First-principles data

## Al5GaSb5As (space group P1)
PBEsol results
mean atomic volume: 27.9 A^3/atom

## iodine trichloride (space group P-1, No. 2), 1.5 GPa
r2SCAN+D3(BJ) results
mean atomic volume: 27.1 A^3/atom
experimental value: ICl3 (P-1) at ambient pressure: volume 29.24 Å³/atom (123 K, diffraction)

## K2SrZn2Se3S (space group P-1, No. 2)
SevenNet-0 (machine-learned potential) results
mean atomic volume: 28.5 A^3/atom

## Lu6PdIn2 (space group P-62m, No. 189)
PET-OMat-S (machine-learned potential) results
mean atomic volume: 26.2 A^3/atom

## L12 FePd3, spin-unpolarized
PBEsol results
mean atomic volume: 13.5 A^3/atom

## C6H6F8O6 (space group C2/c), at 2 GPa
r2SCAN+D3(BJ) results
mean atomic volume: 9.1 A^3/atom
experimental value: C6H6F8O6 (C2/c) at ambient pressure: volume 11.06 Å³/atom (293 K, diffraction)

## MoCrRuB2 (space group Pnnm, No. 58)
PBE results
mean atomic volume: 10.4 A^3/atom

## selenium dioxide (space group Pmc2_1, No. 26), +0.75% (100) biaxial strain
MACE-MPA-0+D3(BJ) (machine-learned potential) results
mean atomic volume: 15.0 A^3/atom
experimental value: unstrained SeO2 (P42/mbc): volume 14.75 Å³/atom (286 K, diffraction)